{"formula": "Zr₃CN₂", "sg": "C2/m", "xc": "PBE", "cell volume per atom [Å^3/atom]": 12.4}
{"formula": "Pt3Zn3Sn2", "sg": "Pmm2", "case": "+2% biaxial strain in the (010) plane", "xc": "PET-MAD-S 1.6 (machine-learned potential)", "cell volume per atom [Å^3/atom]": 17.4}
{"formula": "ZnTaSb2", "sg": "R3m", "xc": "PBEsol", "cell volume per atom [Å^3/atom]": 28.9}
{"formula": "FeI3O9", "sg": "P63", "xc": "PBE", "remark": "not the ground state", "cell volume per atom [Å^3/atom]": 15.7}
{"formula": "ordered Lu₂In₂Al₀.₅Ga₀.₅N₅", "sg": "Pm", "xc": "PBEsol", "cell volume per atom [Å^3/atom]": 12.1}
{"formula": "NaInClI", "sg": "P4/mmm", "xc": "PBEsol", "cell volume per atom [Å^3/atom]": 33.0}
{"formula": "MnNa₄N₂S", "sg": "P4/mmm", "case": "pressurized to 1.5 GPa", "xc": "PBEsol", "cell volume per atom [Å^3/atom]": 14.7}
{"formula": "Cd", "sg": "R3̄m", "xc": "PBEsol+D3(BJ)", "cell volume per atom [Å^3/atom]": 19.7, "observed": "Cd (P63/mmc): volume = 21.59 Å³/atom (diffraction)"}
{"formula": "ferroselite (FeSe₂)", "case": "+2.4% strain applied along the [010] axis", "xc": "PET-OMat-S (machine-learned potential)", "cell volume per atom [Å^3/atom]": 16.9, "observed": "unstrained FeSe2 (Pnnm): volume = 16.52 Å³/atom (198 K, diffraction)"}
{"formula": "ZnMg₅O₆", "sg": "Cmmm", "case": "pressurized to 7.5 GPa", "xc": "PET-OMat-S (machine-learned potential)", "cell volume per atom [Å^3/atom]": 9.3}
{"formula": "ZnHgCd₄Te₆", "sg": "Cm", "case": "pressurized to 4 GPa", "xc": "Stillinger-Weber (force field)", "cell volume per atom [Å^3/atom]": 30.4}
{"formula": "Ni₂FeCrP₂", "sg": "P6̄2m", "case": "under biaxial strain of +1.5% in the (0001) plane", "xc": "PBE", "cell volume per atom [Å^3/atom]": 11.5}